Q: What does optB86b-vdW give for Pt [Fm-3m]?
A: The isotropic shear modulus is 55.7 GPa, the E (polycrystalline average) is 156 GPa, the orientation-averaged Poisson's ratio is 0.402, the stiffness matrix element C11 is 327 GPa, the stiffness matrix element C12 is 237 GPa and the stiffness matrix element C13 is 237 GPa.
In the lab, it shows a shear modulus of 62 GPa, a Young's modulus of 172 GPa (in tension), a Poisson's ratio of 0.39 (298 K), a C11 of 347 GPa (cubic, single crystal, 298 K) and a C12 of 254 GPa (extrapolated to 0 K).

Task: estimate the DFT (LDA) result for γ-titanium aluminide.
Answer: isotropic shear modulus 71.6 GPa, E (polycrystalline average) 181 GPa, orientation-averaged Poisson's ratio 0.264, stiffness matrix element C11 217 GPa, stiffness matrix element C12 68.7 GPa and stiffness matrix element C13 100 GPa
Experiment gives TiAl (γ, P4/mmm) a shear modulus of 70.1 GPa, a Young's modulus of 175 GPa and a Poisson's ratio of 0.238.

Task: estimate the revPBE+D3 result for magnesite (magnesium carbonate).
Answer: isotropic shear modulus 66.5 GPa, E (polycrystalline average) 164 GPa, orientation-averaged Poisson's ratio 0.235, stiffness matrix element C11 242 GPa, stiffness matrix element C12 63.2 GPa and stiffness matrix element C13 51.8 GPa
In experiments on MgCO3 (R-3c), the shear modulus is 69.9 GPa (Brillouin scattering), the Young's modulus is 169.7 GPa (magnesite), the Poisson's ratio is 0.251 (calcite type, 298 K, Hill average of single-crystal stiffnesses, ultrasonic pulse), the C11 is 259 GPa (magnesite), the C12 is 75.6 GPa (magnesite, 298 K) and the C13 is 59.6 GPa (Brillouin spectroscopy).

Task: estimate the DFT-PBE result for manganese aluminate spinel [Fd-3m].
Answer: isotropic shear modulus 75.1 GPa, E (polycrystalline average) 198 GPa, orientation-averaged Poisson's ratio 0.316, stiffness matrix element C11 253 GPa, stiffness matrix element C12 143 GPa and stiffness matrix element C13 143 GPa
Experimentally, it has a shear modulus of 88.7 GPa (single crystal, Brillouin scattering), a C11 of 271.3 GPa (single crystal, Brillouin scattering) and a C12 of 164.8 GPa (single crystal, Brillouin scattering).